DFT results

r2SCAN0 gives PbTe3Tl4 (I4/mcm) a lattice parameter along the a axis of 8.940 angstrom and a lattice constant c of 13.330 angstrom. Measurements on it find a = 8.841, c = 13.056 Å (tetragonal, X-ray diffraction). r2SCAN+D3 predicts that Cu2O5S (C2/m) (remark: in its own antiferromagnetic order) has a net spin moment of 0.0 Bohr magnetons per atom. Experimentally, CuS0.5O2.5 (alloy, C2/m) has a saturation moment per atom of 0.0575 μB (along b, 1.5 K, neutron diffraction). DFT (PBE) predicts that KLuW2O8 (C2/c) has a computed direct gap E_g^dir of 3.59 eV. r2SCANh gives half-Heusler HoNiSb (on the r2SCAN structure) (remark: 4f levels left out) a computed E_gap of 0.7 eV. As measured, it has a band gap of 0.15 eV (thermal activation gap).